Si7C (P-43m, no. 215), C-site P (P_{C}), 1 in every 4 substituted by r2SCAN meta-GGA (remark: doubtful: it includes the strain energy of another functional's geometry) => substitution energy E_sub -1.47 eV
Si-II, Pb on a lattice site (Pb_{Si}), 1 in every 32 substituted by rVV10 (remark: doubtful: it includes the strain energy of another functional's geometry) => substitution energy E_sub 1.00 eV
Al2AsP (P-4m2, no. 115) by GFN1-xTB (tight binding) => Hill shear modulus 33.43 GPa, Young's modulus E in the Hill approximation 86.36 GPa, mixing energy relative to AlAs and AlP in the F-43m structure -28.20 meV/atom, VRH Poisson's ratio 0.292, longitudinal wave speed cL in a polycrystal 6.061 km/s, transverse acoustic velocity vT in polycrystalline form 3.287 km/s
ZrSiN2O (Cc), (010) surface, 8.6 Å film by HSE06 hybrid DFT => theoretical VBM–CBM gap 3.67 eV
AgInSSe (R3m), As substituting for S, 1 in 7 by DFT (PBE) (remark: doubtful) => average DOS within approximately ±0.4 eV of the Fermi level 0.286 states/eV per atom
In4AsP3 (P-43m), Ge substituting for P, 1 in 12 by r2SCAN meta-GGA (remark: doubtful) => substitution energy E_sub 1.55 eV
Pb2PF (R-3m, no. 166) by DFT (PBE) => average volume per atom 23.5 Å^3/atom
Ge2Si3O10 (C2, no. 5), neutral Si-site vacancy (V_{Si}) (site 1 of 2), 30-atom cell, μi = μi(pure element) by PET-OMAD-S (machine-learned potential) => formation energy E_f 11.98 eV
Bi2Sb2SeTe5 (Pm, no. 6), nanosheet, 1 ML by HSE06@PBE => theoretical VBM–CBM gap 1.20 eV
β-InSe, nanosheet, 2L by PBE0@PBE => theoretical VBM–CBM gap 2.27 eV; vs experimental value: bulk InSe (P63/mmc): band gap 1.34 eV (12 K, photoluminescence)
L12 MnPt3(111) slab (Pm-3m, no. 221), 11.3 Å slab by PET-OMat-S (machine-learned potential) => surface energy per unit area 1.56 J/m^2
theta-TaN (P-6m2), (11-20) surface, 10.3 Å film by DFT (PBE) => work function Φ 4.43 eV; vs experimental value: TaN (phase not stated): work function 4.3 eV (film, approximate, gate metal)
Al5Ga3Sb2As6 (Cm, no. 8) by DFT (PBE) => average volume per atom 25.1 Å^3/atom
Zn6S5Te (P3m1) by DFT (PBEsol) => theoretical HOMO-LUMO energy gap ΔEHL 0.124 eV
NiIrGeSi (Pmc21, no. 26) by PET-OMat-S (machine-learned potential) => Hill shear modulus 71.95 GPa, Young's modulus E in the Hill approximation 189.0 GPa, VRH Poisson's ratio 0.313, longitudinal wave speed cL in a polycrystal 5.045 km/s, transverse acoustic velocity vT in polycrystalline form 2.631 km/s, Debye temperature ΘD from the average sound velocity 363.2 K
CaAl2Si2-type Cd2BaAs2(10-11) slab (P-3m1, no. 164), 10.6 Å slab by HSE06 hybrid DFT => ionisation energy 4.07 eV
AlAgCl4 (C2/m, no. 12) by rev-vdW-DF2 (remark: doubtful: it includes the strain energy of another functional's geometry) => ΔEf -1.27 eV per atom
HfZrO4 (Pmmn), (010) surface, 3.6 Å film by PBE0@PBE => theoretical VBM–CBM gap 6.23 eV
GaCl2(001) slab (Pnna, no. 52), 14.2 Å slab by DFT (PBEsol) => E_vac − E_CBM 3.44 eV
TiNi(010) slab (P21/m, no. 11), 9.9 Å slab by DFT (PBEsol) => surface energy per unit area 2.39 J/m^2
Mg3Zn3TeSe5 (P31m), Sb substituting for Se (next to 1 Mg and 3 Zn), 20% Sb by DFT (PBEsol) (remark: doubtful) => net spin magnetisation per cell 0.148 μ_B, largest local magnetic moment (spin contribution) 0.029 μ_B
orthorhombic SnCa2(001) slab, 19.2 Å slab by rev-vdW-DF2 (remark: doubtful: it includes the strain energy of another functional's geometry) => surface energy per unit area 1.06 J/m^2
Ti5CN4 (C2/m, no. 12), neutral Ti-site vacancy (V_{Ti}) (next to 6 N), supercell of 30 atoms by r2SCAN meta-GGA => average DOS within approximately ±0.4 eV of the Fermi level 0.287 states/eV per atom
AgTi(100) slab (P4/nmm, no. 129), 7.1 Å slab by DFT-LDA => average DOS within approximately ±0.2 eV of the Fermi level 0.906 states/eV per atom